{"formula": "InAl₂P₂As", "sg": "#119", "case": "lattice fixed to that of GaAl₂P₂As", "xc": "GGA-PBE", "calculated smallest direct gap [eV]": 1.726}
{"formula": "GaP", "case": "(001) in-plane biaxial strain of +0.5%", "lab value": "unstrained GaP (zincblende, F-43m): smallest direct gap 2.78 eV (300 K, at zone centre)", "xc": "HSE06@PBE", "calculated smallest direct gap [eV]": 2.703}
{"formula": "fluorite CaF₂", "case": "(001) in-plane biaxial strain of -1%", "lab value": "unstrained CaF2 (Fm-3m): smallest direct gap 12.1 eV (far-UV reflectance)", "xc": "GW (G0W0 from PBE)", "calculated smallest direct gap [eV]": 10.95}
{"formula": "GaScIn2N4", "sg": "I-4m2", "xc": "GGA-PBEsol", "remark": "doubtful: the gap is so narrow that the bands may be crossed or inverted", "calculated smallest direct gap [eV]": 0.588}
{"formula": "InP", "case": "(001) in-plane biaxial strain of +1.5%", "lab value": "unstrained InP (zincblende, F-43m): band gap 1.42 eV (0 K)", "xc": "vdW-DF-C09", "calculated smallest direct gap [eV]": 0.336}
{"formula": "In₂GaP₃", "sg": "#119", "case": "lattice fixed to that of In₂AlP₃", "xc": "SCAN", "calculated smallest direct gap [eV]": 1.202}
{"formula": "zinc-blende CdS", "sg": "#216", "lab value": "band gap 2.42 eV (sphalerite, 298 K)", "xc": "GW (G0W0 from PBE)", "calculated smallest direct gap [eV]": 1.925}
{"formula": "wurtzite MgO", "lab value": "MgO (Fm-3m): band gap 7.77 eV", "xc": "HSE", "calculated smallest direct gap [eV]": 5.095}